{"formula": "TaCo2", "sg": "Fd-3m", "case": "-1.5% biaxial strain in the (001) plane", "xc": "DFT (PBEsol)", "V/N [Å³ per atom]": 12.0, "expt.": "unstrained TaCo2 (Fd-3m): volume 12.59 Å³/atom (diffraction)"}